Simulation summary

When RbFeVO4 in I-4 is calculated with r²SCAN, the V/N is 18.2 Å^3/atom.
We ran r2SCAN+U on BeMnCl4 in Pc and found that its V/N is 24.8 Å^3/atom.
We ran r2SCAN+U on V2O3F4 in Ima2 and found that its V/N is 13.6 Å^3/atom.
We ran r²SCAN on B4SeS3 in R-3m and found that its V/N is 15.2 Å^3/atom.
We ran r²SCAN on LiBC in P-6m2 and found that its V/N is 7.7 Å^3/atom.
We ran r²SCAN on NaMn3Te4 in R-3m and found that its V/N is 25.9 Å^3/atom.
We ran r²SCAN on ScHfFe4 in F-43m and found that its V/N is 14.5 Å^3/atom.
We ran r2SCAN+rVV10 on ZrBrCl in C2/m and found that its V/N is 23.9 Å^3/atom.
We ran HSE06 on Bi2TcO5 in C2/c and found that its V/N is 13.7 Å^3/atom.
We ran r2SCAN+rVV10 on Tl2PbSiTe4 in I-42m and found that its V/N is 33.1 Å^3/atom.
When Ba5(BO3)2Te2 in P-6m2 is calculated with PBE, the V/N is 27.7 Å^3/atom.
We ran HSEsol on Cs2PdI2Br4 in Cmmm and found that its V/N is 36.3 Å^3/atom. Experiment gives Cs2PdI2Br4 (I4/mmm) a volume of 36.38 Å³/atom (diffraction).
We ran r2SCAN+rVV10 on Cs2Ba3I8 in C2 and found that its V/N is 49.8 Å^3/atom.
When Rb3WN3 in C2/m is calculated with PBE, the V/N is 23.5 Å^3/atom.
When K2Pt in P63/mmc is calculated with r²SCAN, the V/N is 29.7 Å^3/atom.
We ran r²SCAN on pyrochlore Nd2Zr2O7 and found that its V/N is 14.0 Å^3/atom. As measured, it has a volume of 13.86 Å³/atom (diffraction).
We ran r²SCAN on BaAl2O4 in Imm2 and found that its V/N is 14.6 Å^3/atom. In experiments on BaAl2O4 (P6322), the volume is 14.82 Å³/atom (diffraction).
When LiMnO2 in P21/c is calculated with r2SCAN+U+rVV10, the V/N is 9.1 Å^3/atom. As measured, LiMnO2 (Pmmn) has a volume of 9.23 Å³/atom (diffraction).
When TiP2O6 in R-3 is calculated with r²SCAN, the V/N is 13.2 Å^3/atom.
When FeIn2O4(OH) in R3m is calculated with r2SCAN+rVV10, the V/N is 11.3 Å^3/atom.
When MnTcF6 in P42nm is calculated with r²SCAN, the V/N is 14.1 Å^3/atom.
When PaNi2BC2 in I4mm is calculated with r²SCAN, the V/N is 10.5 Å^3/atom.
We ran r2SCAN+rVV10 on KH2AsO4 in I4cm and found that its V/N is 13.5 Å^3/atom.
We ran r²SCAN on Mn2Co2N in P4/mmm and found that its V/N is 11.4 Å^3/atom.
We ran r²SCAN on Cs3PaO4 in Pmmm and found that its V/N is 24.0 Å^3/atom.
When FeNi4 in P63/mmc is calculated with r²SCAN, the V/N is 10.8 Å^3/atom.
We ran r2SCAN+rVV10 on In2Te3 in P21 and found that its V/N is 41.1 Å^3/atom. In experiments on In2Te3 (F-43m), the volume is 35.18 Å³/atom (diffraction).
We ran r²SCAN on YNi5 in P6/mmm and found that its V/N is 13.2 Å^3/atom. Experimentally, it has a volume of 13.58 Å³/atom (diffraction).
When LaAu2Ge2 in I4/mmm is calculated with r²SCAN, the V/N is 20.9 Å^3/atom.
When Cs2CaBeF6 in Fm-3m is calculated with r2SCAN0, the V/N is 14.6 Å^3/atom.
We ran r2SCAN+rVV10 on V3O6(AsO4) in P-4m2 and found that its V/N is 12.3 Å^3/atom.
We ran r²SCAN on Rb3NaPd2H4 in P21/m and found that its V/N is 21.6 Å^3/atom.